{"compound": "LaCoNiSi2", "space_group": "I-4m2, no. 119", "method": "r2SCAN", "average volume per atom [Å³ per atom]": 16.3}
{"compound": "lead hexaselenohypodiphosphate", "space_group": "P-31c, no. 163", "method": "r²SCAN+rVV10", "average volume per atom [Å³ per atom]": 28.6}
{"compound": "CsLuF4", "space_group": "P-3m1, no. 164", "method": "r²SCAN+rVV10", "average volume per atom [Å³ per atom]": 17.4}
{"compound": "Rb2NaMoF6", "space_group": "P4/mmm", "method": "r²SCAN+U", "average volume per atom [Å³ per atom]": 16.1, "lab value": "Rb2NaMoF6 (Fm-3m): volume = 16.08 Å³/atom (diffraction)"}
{"compound": "KAgCl2F", "space_group": "P4/mmm, no. 123", "method": "r2SCAN", "average volume per atom [Å³ per atom]": 22.2}
{"compound": "cadmium germanium phosphide", "space_group": "P-4m2, no. 115", "method": "r2SCAN", "average volume per atom [Å³ per atom]": 22.5, "lab value": "CdGeP2 (I-42d): volume = 22.15 Å³/atom (diffraction)"}
{"compound": "Y2ScB4N", "space_group": "R-3m, no. 166", "method": "r2SCAN", "average volume per atom [Å³ per atom]": 11.9}
{"compound": "DyNi4In", "space_group": "F-43m, no. 216", "method": "PBE", "average volume per atom [Å³ per atom]": 14.6}
{"compound": "beta-As2Te3", "space_group": "R-3m", "method": "r²SCAN+D4", "average volume per atom [Å³ per atom]": 28.5, "lab value": "As2Te3 (C2/m): volume = 28.47 Å³/atom (diffraction)"}
{"compound": "Li2SnSiS4", "space_group": "I-42m", "method": "r²SCAN+rVV10", "average volume per atom [Å³ per atom]": 19.6}
{"compound": "ordered FrI0.5Br2.5", "space_group": "Cm, no. 8", "method": "r²SCAN+rVV10", "average volume per atom [Å³ per atom]": 41.4}
{"compound": "PdB2S4", "space_group": "P42/mnm", "method": "r²SCAN+rVV10", "average volume per atom [Å³ per atom]": 15.7}